| compound | space group | theory | r²SCAN energy gap with spin-orbit interaction [eV] | experiment |
|---|---|---|---|---|
| SrCdBiF (strontium cadmium bismuth fluoride) | P4/nmm, no. 129 | r2SCAN+SOC | 0.37 | - |
| ZrO₂ (zirconium oxide) | Pca2₁, no. 29 | r2SCAN+SOC | 4.38 | ZrO2 (phase not stated): band gap 5.8 eV (gate oxide) |
| anticotunnite Li₂O | - | r2SCAN+SOC | 6.57 | Li2O (Fm-3m): band gap 8.0 eV (single crystal) |
| KBe₂BO₃F₂ | R32, no. 155 | r2SCAN+SOC | 6.94 | optical gap 8.43 eV (UV absorption edge) |
| Bi₂WO₆ (bismuth tungsten oxide) | P4₂/mnm, no. 136 | r2SCAN+SOC | 1.45 | - |
| SnHg₃S₂F₆ | P-3m1, no. 164 | r2SCAN+SOC | 3.75 | - |
| SrCuScTe₃ (strontium copper scandium telluride) | P2₁/m, no. 11 | r2SCAN+SOC | 0.28 | - |
| GaAl2N3 | Cc | r2SCAN+SOC | 3.85 | GaAl2N3 (alloy, P63mc): band gap 4.87 eV (film, optical transmittance and reflectance) |
| K2YNpO6 | Fm-3m | r2SCAN+SOC | 1.11 | - |
| K₂Mg₂O₃ (potassium magnesium oxide) | P2₁/c, no. 14 | r2SCAN+SOC | 3.72 | - |
| MgK₂SiO₄ | Pca2₁, no. 29 | r2SCAN+SOC | 4.90 | - |
| Tl2PdI2Cl2 | Pmm2 | r2SCAN+SOC | 0.72 | - |